DFT results

ScGaAl2N4 (Pm)
functional: GGA-PBE
average electron effective mass: 0.31 m₀

rock-salt NbC (Fm-3m)
functional: GGA-PBEsol
remark: without LO-TO splitting
maximum zone-center phonon frequency (no LO-TO splitting): 542 cm⁻¹
experiment: zone-centre TO phonon 17 THz (zone-centre optical mode, TO and LO not distinguished)

MgZnHgTe3 (Imm2), +2% biaxial strain in the (001) plane
functional: r²SCAN
V/N: 33.0 Å³ per atom

Li5NiOF5 (P4/mmm)
functional: PBE+U
enthalpy of formation: -2.84 eV atom⁻¹

ordered Ta0.5Nb0.5O2 (Pmmm), -1.2% uniaxial strain along [010]
functional: GGA-PBEsol
V/N: 11.6 Å³ per atom

barium calcium tungstate (I4/m)
functional: SevenNet-0 (machine-learned potential)
V/N: 15.5 Å³ per atom
experiment: volume 14.76 Å³/atom (diffraction)

Sr2TiSnO6 (Amm2)
functional: GGA-PBE
V/N: 13.2 Å³ per atom

Ruddlesden-Popper barium orthostannate (I4/mmm), +1.5% biaxial strain in the (001) plane
functional: rigid-ion Morse (force field)
remark: without LO-TO splitting
maximum zone-center phonon frequency (no LO-TO splitting): 632 cm⁻¹